Calculated properties

Within DFT (PBEsol), Cl6Cs2Sn (space group #164) (remark: without LO-TO splitting) is found to have a top zone-centre optical mode of 291 cm-1. In experiments on Cl6Cs2Sn (vacancy-ordered double perovskite, Fm-3m), the highest zone-centre phonon is 308 cm⁻¹ (powder, Raman spectroscopy).

A neutral Y interstitial in Y2PTe (space group R-3m) (28-atom cell) was studied in DFT (r2SCAN), where its mean density of states in a window of roughly ±0.4 eV centred on E_F equals 0.390 states/eV per atom.

Within hybrid DFT (HSE06), O_i⁰ in stillwellite-type BLaO5Si (space group #144) (periodic cell with 24 atoms) is found to have a maximum atomic displacement in the host lattice of 0.770 Å.

Ni4Si4Zr3 (space group #71) was studied in DFT (r2SCAN), where its ΔE_f equals -0.92 eV/atom.